{"compound": "TiSi2O6", "space_group": "C2, monoclinic", "system": "uniaxial [010] strain of -2%", "method": "LAK", "theoretical band gap [eV]": 4.78}
{"compound": "Ga4I7", "space_group": "R-3m, rhombohedral", "method": "SCAN", "theoretical band gap [eV]": 1.03}
{"compound": "CaZnF4", "space_group": "I41/amd", "method": "HSE06@PBE", "theoretical band gap [eV]": 6.61}
{"compound": "W2Sn2S3Se5", "space_group": "P3m1", "system": "at 2 GPa", "method": "PBE+D3(BJ)", "theoretical band gap [eV]": 0.00}
{"compound": "C5Ge3Si2", "space_group": "Cm", "method": "PBE", "theoretical band gap [eV]": 0.31}
{"compound": "hexagonal gallium(II) sulfide", "system": "ε_biax = +1.5% in the (0001) plane", "observed": "unstrained GaS (hexagonal, P63/mmc): band gap 2.59 eV (indirect)", "method": "r2SCAN+D3(BJ)", "theoretical band gap [eV]": 1.78}
{"compound": "ordered Hf0.25Zr0.75O2", "space_group": "C222, orthorhombic", "system": "+2.25% equibiaxial strain in (001), other strain components zero", "method": "HSE06", "theoretical band gap [eV]": 5.48}
{"compound": "ScInGaN3", "space_group": "C2/m, monoclinic", "method": "PBEsol0", "theoretical band gap [eV]": 3.47}
{"compound": "InGa2Al3As6", "space_group": "Cm, monoclinic", "system": "ε_biax = -1.5% in the (001) plane", "method": "HSE06@PBE", "theoretical band gap [eV]": 1.41}
{"compound": "TiMoCo", "space_group": "Ima2, orthorhombic", "system": "+2.4% equibiaxial strain in (100), other strain components zero", "method": "r2SCAN+rVV10", "theoretical band gap [eV]": 0.00}
{"compound": "silver cobalt oxide", "space_group": "R-3m, rhombohedral", "system": "+1.5% uniaxial deformation along [0001], cell otherwise fixed", "method": "r2SCAN", "theoretical band gap [eV]": 1.02}
{"compound": "SnSiGe2", "space_group": "Cm", "system": "-1% biaxial strain in the (001) plane", "method": "WC", "theoretical band gap [eV]": 0.00}
{"compound": "ordered Sn0.2Si0.8C", "space_group": "P3m1, trigonal", "system": "ε_biax = +0.8% in the (0001) plane", "method": "GW (G₀W₀@PBE)", "theoretical band gap [eV]": 1.38}
{"compound": "ordered In0.375Al0.625N", "space_group": "P3m1, trigonal", "system": "under +1.5% shear between [1-100] and [0001]", "method": "PBEsol", "theoretical band gap [eV]": 0.39}
{"compound": "ordered W0.25Mo0.75S2", "space_group": "Pmm2, orthorhombic", "method": "HSE06@PBE", "theoretical band gap [eV]": 1.29}
{"compound": "NaBr", "space_group": "Fm-3m", "system": "on the lattice of AgBr", "observed": "unstrained NaBr (Fm-3m): band gap 7.7 eV (single crystal)", "method": "r2SCAN+SOC", "theoretical band gap [eV]": 5.13}
{"compound": "CrHfCN", "space_group": "P4/mmm, tetragonal", "method": "PBEsol", "theoretical band gap [eV]": 0.00}
{"compound": "ordered In0.25Ga0.25Al0.5As0.5Sb0.5", "space_group": "Pm, monoclinic", "system": "+2.4% equibiaxial strain in (001), other strain components zero", "method": "HSE03", "remark": "doubtful: the step to a band edge, which was taken from another method's bands, may not hold here", "theoretical band gap [eV]": 0.00}
{"compound": "SnSSe", "space_group": "C2, monoclinic", "system": "C2 configuration", "observed": "SnSSe (alloy, P-3m1): band gap 1.59 eV (nanostructure, diffuse reflectance)", "method": "PBEsol", "theoretical band gap [eV]": 1.24}
{"compound": "nickel oxide", "space_group": "R-3m, rhombohedral", "system": "uniaxial [11-20] strain of -1.5%", "observed": "unstrained NiO (R-3m): band gap 4.0 eV (powder, O K-edge x-ray emission and absorption)", "method": "PBEsol", "theoretical band gap [eV]": 0.68}
{"compound": "ordered Cd0.25Zn0.75S0.5Se0.5", "space_group": "P3m1, trigonal", "system": "+2.4% uniaxial deformation along [1-100], cell otherwise fixed", "method": "r2SCAN0", "theoretical band gap [eV]": 2.68}
{"compound": "ordered Sn0.375Si0.625", "space_group": "R3m, rhombohedral", "system": "+2.4% equibiaxial strain in (0001), other strain components zero", "method": "LDA", "theoretical band gap [eV]": 0.00}
{"compound": "ordered Mg0.75Zn0.25O", "space_group": "Cmmm, orthorhombic", "method": "PBEsol", "theoretical band gap [eV]": 3.32}
{"compound": "Mo6NiRh", "space_group": "Pm-3", "system": "+2% biaxial strain in the (110) plane", "method": "LDA", "theoretical band gap [eV]": 0.00}